{"formula": "RhNiAl2(110) surface", "sg": "P4/mmm", "case": "slab thickness = 8.3 Å", "xc": "r2SCAN+rVV10", "WF [eV]": 4.90}
{"formula": "BaAl2Te4", "sg": "I422", "case": "(100) surface, 16.9 Å film", "xc": "PBE+D4", "valence band maximum below the vacuum level [eV]": 5.37}
{"formula": "HfTa2C3(001) surface", "sg": "I4/mmm", "case": "slab thickness = 13.5 Å", "xc": "vdW-DF-cx", "remark": "doubtful: it includes the strain energy of another functional's geometry", "surface energy σ [J/m2]": 2.11}
{"formula": "ScAl3O6", "sg": "R3", "case": "neutral Sc-on-Al antisite (site 1 of 3), 40-atom cell", "xc": "HSE06", "calculated widest band gap in the vicinity of the Fermi level [eV]": 6.814, "calculated ε(lowest unoccupied) − ε(highest occupied) [eV]": 6.814}
{"formula": "Hf2S3Se", "sg": "Cm", "xc": "MACE-MPA-0+D3(BJ) (machine-learned potential)", "Hill shear modulus [GPa]": 25.70, "modulus of elasticity (Hill average) [GPa]": 63.83, "Poisson's ratio (Voigt–Reuss–Hill average)": 0.242}
{"formula": "SrPbTi2O6", "sg": "Fm-3m", "xc": "PBEsol", "Hill shear modulus [GPa]": 107.4, "modulus of elasticity (Hill average) [GPa]": 270.5, "highest Gamma-point phonon wavenumber of the calculated cell [cm⁻¹]": 813.3, "Poisson's ratio (Voigt–Reuss–Hill average)": 0.260, "polycrystalline longitudinal elastic wave velocity vl [km s⁻¹]": 6.993, "transverse wave speed cT in a polycrystalline solid [km s⁻¹]": 3.985}
{"formula": "LiP5(100) surface", "sg": "Pna21", "case": "slab thickness = 5.3 Å", "xc": "HSE06", "calculated direct band gap [eV]": 1.401}
{"formula": "Si2C", "sg": "Fd-3m", "case": "(001) surface, 4.0 Å film", "xc": "non-SCC DFTB (tight binding)", "surface energy σ [J/m2]": 0.53}
{"formula": "Ta2O5(010) surface", "sg": "Pmmn", "case": "slab thickness = 19.7 Å", "lab value": "bulk Ta2O5 (Amm2): band gap = 4.0 eV (powder, diffuse reflectance)", "xc": "HSE06@PBE", "calculated direct band gap [eV]": 3.911}
{"formula": "BiSbSeTe2", "sg": "R3m", "case": "atomically thin sheet, layer count 1", "xc": "LDA (VWN)", "directionally averaged hole effective mass (harmonic mean) [m₀]": 0.468}
{"formula": "ordered In0.5Ga0.25Al0.25As", "sg": "Pmm2", "xc": "PET-OMat-S (machine-learned potential)", "Debye characteristic temperature from elastic data [K]": 275.2}
{"formula": "ordered Ga0.25Al0.75P0.25Sb0.75(010) surface", "sg": "Cm", "case": "slab thickness = 10.6 Å", "xc": "HSE06", "calculated direct band gap [eV]": 1.448}
{"formula": "B2CS", "case": "sheet", "xc": "HSE06@PBE", "calculated energy gap [eV]": 2.48}
{"formula": "Cd3ZnSSe3", "sg": "Cm", "case": "(010) surface, 6.2 Å film", "xc": "PET-OMat-S (machine-learned potential)", "surface energy σ [J/m2]": 0.24}
{"formula": "HfS3", "sg": "P21/m", "case": "with +1.5% equibiaxial strain applied parallel to (001)", "lab value": "HfS3 (P21/m): a = 5.092, b = 3.595, c = 8.967 Å (diffraction, on the paper's own axes)", "xc": "PBE+D3(BJ)", "cell length a [Å]": 5.121, "cell length b [Å]": 3.626, "unit-cell parameter c [Å]": 8.802}
{"formula": "InTe", "sg": "P63/mmc", "case": "atomically thin sheet, 3 monolayers", "lab value": "InTe (P63/mmc): band gap = 2.1 eV (film, 1 layer, scanning tunnelling spectroscopy)", "xc": "HSE06@PBE", "calculated energy gap [eV]": 1.11}
{"formula": "4H-SnS2", "case": "atomically thin sheet, 3 monolayers", "xc": "PET-OMAD-S+D3(BJ) (machine-learned potential)", "energy of cleavage [J/m2]": 0.53}
{"formula": "ε-TaN", "sg": "P-62m", "case": "carbon on the nitrogen site (C(N)), 1 of 18 replaced", "xc": "PBE", "average DOS within approximately ±0.4 eV of the Fermi level [states/eV per atom]": 0.088}
{"formula": "ZrCuInBi(100) surface", "sg": "P4/nmm", "case": "slab thickness = 6.3 Å", "xc": "optB88-vdW", "average DOS within approximately ±0.2 eV of the Fermi level [states/eV per atom]": 0.630}
{"formula": "epsilon-HfH2", "sg": "I4/mmm", "case": "tin on the hafnium site (Sn(Hf)), 1 of 16 replaced", "xc": "LDA", "average DOS within approximately ±0.4 eV of the Fermi level [states/eV per atom]": 0.259}
{"formula": "α-GeSe", "case": "atomically thin sheet, layer count 1", "xc": "rev-vdW-DF2", "energy of cleavage [J/m2]": 0.48}
{"formula": "Ta2TiMoC2", "sg": "P3m1", "case": "niobium on the titanium site (Nb(Ti)), 1 of 4 replaced", "xc": "r2SCAN", "cell length a [Å]": 3.084, "unit-cell parameter c [Å]": 9.708, "average of the 3 shortest interatomic distances from the doping site [Å]": 2.168, "volumetric strain based on volume per atom [%]": 0.575}
{"formula": "Sn3ZnO4", "sg": "Pmm2", "case": "atomically thin sheet, 2 monolayers", "xc": "HSE06@PBE", "remark": "doubtful", "E_vac − E_CBM [eV]": 3.32}
{"formula": "ScGa2Al3N6", "sg": "Cm", "xc": "PBEsol", "crystallographic density Dx [g cm⁻³]": 4.249, "mean NN distance [Å]": 1.916, "cell length a [Å]": 5.491, "cell length b [Å]": 9.539, "unit-cell parameter c [Å]": 5.526, "β angle of the conventional unit cell [deg]": 109.3}